Q: What does LDA give for ordered Ga0.5In0.5As0.5Sb0.5 [#25]?
A: The atomic volume is 28 Å3/atom.

Task: estimate the SevenNet-0 (machine-learned potential) result for chalcopyrite magnesium silicon diphosphide.
Answer: atomic volume 21 Å3/atom
Measurements on it find a volume of 20.65 Å³/atom (diffraction).

Task: estimate the PBEsol result for Mg2CdZnTe4 [P3m1].
Answer: atomic volume 32 Å3/atom

Q: What does r2SCAN give for ZrAgAl [#187]?
A: The atomic volume is 19 Å3/atom.

Q: What does SCAN+rVV10 give for NaInGeO4 [I-4]?
A: The atomic volume is 16 Å3/atom.

Task: estimate the Stillinger-Weber (force field) result for ordered Cd0.25Hg0.75Te [#160] (under 1.5 GPa).
Answer: atomic volume 33 Å3/atom

Q: What does vdW-DF3-opt1 give for ScLaPt2Al2 [P-3m1] (at 8 GPa)?
A: The atomic volume is 18 Å3/atom.

Task: estimate the LDA result for MgYZr2C [#123].
Answer: atomic volume 20 Å3/atom

Task: estimate the BLYP result for TaAu [#129] (remark: doubtful: it relaxed to a cell whose proportions differ from the given one's by over 8%).
Answer: atomic volume 19 Å3/atom

Q: What does PBEsol give for Al3As2Sb [#119]?
A: The atomic volume is 25 Å3/atom.

Q: What does rev-vdW-DF2 give for KHSe [#107]?
A: The atomic volume is 27 Å3/atom.

Task: estimate the PET-OMat-S (machine-learned potential) result for caesium hydride [#160].
Answer: atomic volume 33 Å3/atom
In the lab, CsH (Fm-3m) shows a volume of 32.40 Å³/atom (diffraction).

Task: estimate the LDA result for AlB2N3 [#119] ((001) biaxial strain, ε = -0.5%).
Answer: atomic volume 7 Å3/atom

Q: What does HSEsol+SOC give for BaAsF [#63] ((001) biaxial strain, ε = +2%)?
A: The atomic volume is 24 Å3/atom.

Q: What does MACE-MPA-0 (machine-learned potential) give for Mg2ScNi3 [P4/mmm]?
A: The atomic volume is 15 Å3/atom.

Task: estimate the rVV10 result for C5N4 [#161] (under 1 GPa).
Answer: atomic volume 13 Å3/atom